VMo4Sn in Cmmm was studied in r²SCAN, where its volumetric mass density equals 9.575 g/cm3, its average distance from each atom to its closest neighbor equals 2.719 Å, its lattice parameter a equals 4.429 Å, its lattice parameter b equals 13.22 Å, its c-axis length equals 3.277 Å and its average distance from Mo to its 8 nearest neighbors equals 2.750 Å. A (101)-oriented slab of Mg3Zr4 (slab thickness ca. 9 Å, Miller indices {771} in the underlying cubic lattice, Cd substitution at the outermost Mg positions) was studied in HSE, where its WF equals 3.42 eV. Within GGA-PBEsol, CaTi2O4-type MgCr2O4 (remark: not the ground state) is found to have a largest atomic spin magnetic moment of 2.491 μB. Experimentally, MgCr2O4 (I41/amd) has an ordered moment of 2.08 μB (for Cr, neutron diffraction). Within LDA, HfZrVS6 in #149 (remark: doubtful: it includes the strain energy of another functional's geometry) is found to have an E_f of -1.45 eV/atom. Within LDA, a Mg_Cu center in CaCuO2 in #123 (with 25% magnesium) is found to have a density of states N(E) averaged over approximately E_F ± 0.4 eV of 0.151 states/eV per atom. Within optB88-vdW, BaSc2S3 in #164 is found to have a lowest ω_opt(Γ) (< 0 if imaginary) of 93.60 cm-1. Within TASK, Ni2HfGe2 in I4/mmm is found to have a density of states N(E) averaged over approximately E_F ± 0.2 eV of 0.486 states/eV per atom. A neutral Sn vacancy in Ba5Sn2Bi in I4/mcm (32-atom cell, from the pure elements) was studied in PET-MAD-S 1.6 (machine-learned potential), where its ΔE_f equals 2.40 eV.